{"formula": "Fe5SbAs3", "sg": "Imm2", "xc": "PET-OMat-S (machine-learned potential)", "mean atomic volume [Å³/atom]": 14.6}
{"formula": "Al₄As₃In₂Sb₃", "sg": "P3m1", "xc": "PET-OMat-S (machine-learned potential)", "mean atomic volume [Å³/atom]": 28.7}
{"formula": "C₆H₁₄P₄O₄Te₂", "sg": "P1̄", "case": "(001)-plane biaxial strain: -1.2%", "xc": "PET-MAD-S 1.6+D3(BJ) (machine-learned potential)", "mean atomic volume [Å³/atom]": 13.3}
{"formula": "fcc Ti", "measured": "Ti (P63/mmc): volume 17.66 Å³/atom (diffraction)", "xc": "PET-MAD-S 1.6 (machine-learned potential)", "mean atomic volume [Å³/atom]": 17.7}
{"formula": "MgO₄V₂", "sg": "I4₁/amd", "case": "at 10 GPa", "measured": "MgO4V2 (Fd-3m) at ambient pressure: volume 10.66 Å³/atom (diffraction)", "xc": "SevenNet-0 (machine-learned potential)", "remark": "doubtful", "mean atomic volume [Å³/atom]": 10.5}
{"formula": "C₃H₆Cl₆Si₃", "sg": "P1̄", "measured": "volume 17.37 Å³/atom (293 K, diffraction)", "xc": "r2SCAN+D3(BJ)", "mean atomic volume [Å³/atom]": 16.8}
{"formula": "Ti₃W₂", "sg": "R3̄m", "xc": "SOGGA11", "mean atomic volume [Å³/atom]": 17.0}
{"formula": "C₁₆H₈N₂", "sg": "P1̄", "case": "at 3 GPa", "measured": "C16H8N2 (P-1) at ambient pressure: volume 10.40 Å³/atom (293 K, diffraction)", "xc": "r2SCAN+D4", "mean atomic volume [Å³/atom]": 8.8}
{"formula": "FeIr₃", "sg": "P6₃/mmc", "xc": "HISS", "remark": "not the ground state; doubtful", "mean atomic volume [Å³/atom]": 13.7}
{"formula": "stannite-type Cu₂HgSiTe₄", "case": "+2% uniaxial strain parallel to [100]", "xc": "DFT-r2SCAN", "mean atomic volume [Å³/atom]": 28.2}
{"formula": "Cd₂Hg₃S₂Se₂Te", "sg": "Pm", "case": "at 1.5 GPa", "xc": "DFT-r2SCAN", "mean atomic volume [Å³/atom]": 28.3}
{"formula": "RbF", "sg": "R3m", "measured": "RbF (Fm-3m): volume 22.43 Å³/atom (diffraction)", "xc": "r2SCAN+D3(BJ)-ATM", "mean atomic volume [Å³/atom]": 22.0}
{"formula": "BiClSe", "sg": "P2₁/m", "xc": "optPBE-vdW", "mean atomic volume [Å³/atom]": 31.4}
{"formula": "TiIr", "sg": "Pm-3m", "measured": "TiIr (P4/mmm): volume 14.74 Å³/atom (diffraction)", "xc": "r2SCAN+rVV10", "mean atomic volume [Å³/atom]": 14.9}
{"formula": "CoMn₂O₄S₂", "sg": "Cm", "xc": "rVV10", "mean atomic volume [Å³/atom]": 13.1}
{"formula": "AgS₂Y", "sg": "C2/m", "xc": "PET-OMAD-S (machine-learned potential)", "mean atomic volume [Å³/atom]": 22.4}